Calculated properties

compound & space group & lab value & method & cell volume per atom [Å³/atom] \\
\hline
Y$_2$B$_3$C$_2$ & Cmmm & volume 12.16 Å³/atom (diffraction) & r²SCAN & 12 \\
scandium(III) telluride (Sc$_2$Te$_3$) & R$\bar{3}$c & Sc2Te3 (Fddd): volume 29.41 Å³/atom (298 K, diffraction) & HSE06 & 30 \\
Rb$_2$NbO$_3$F & Cm & - & r²SCAN & 17 \\
tricalcium uranate (Ca$_3$UO$_6$) & R$\bar{3}$ & Ca3UO6 (P21): volume 14.16 Å³/atom (diffraction) & r²SCAN & 15 \\
K$_2$LiAuS$_2$ & Cccm & - & r2SCAN+rVV10 & 25 \\
Rb$_3$Ta$_2$AsS$_{11}$ & Cc & volume 25.67 Å³/atom (100 K, diffraction) & r2SCAN+rVV10 & 26 \\
Hf2SiO6 & P312 & - & r²SCAN & 11 \\
ordered In$_{0.5}$Ga$_{0.5}$Te & I4/mcm & - & HSE06+D3 & 28 \\
GeSiHI & P3m1 & - & r²SCAN & 25 \\
Rb$_2$GeTeSe$_2$ & C2/m & - & r2SCAN+rVV10 & 36 \\
Li3S2 & P-3m1 & - & r²SCAN & 17 \\
KI2Cl & P2/m & - & r2SCAN+rVV10 & 40 \\
BaHfN$_2$ & P4/nmm & - & r²SCAN & 18 \\
dicesium disulfide (Cs$_2$S$_2$) & Immm & volume 43.97 Å³/atom (diffraction) & r2SCAN+rVV10 & 41 \\
Sc$_2$Ni$_{12}$P$_7$ & P$\bar{6}$ & volume 12.03 Å³/atom (diffraction) & r²SCAN & 12 \\
Heusler Rh$_2$CuSn & Fm$\bar{3}$m & volume 14.51 Å³/atom (diffraction) & r²SCAN & 15 \\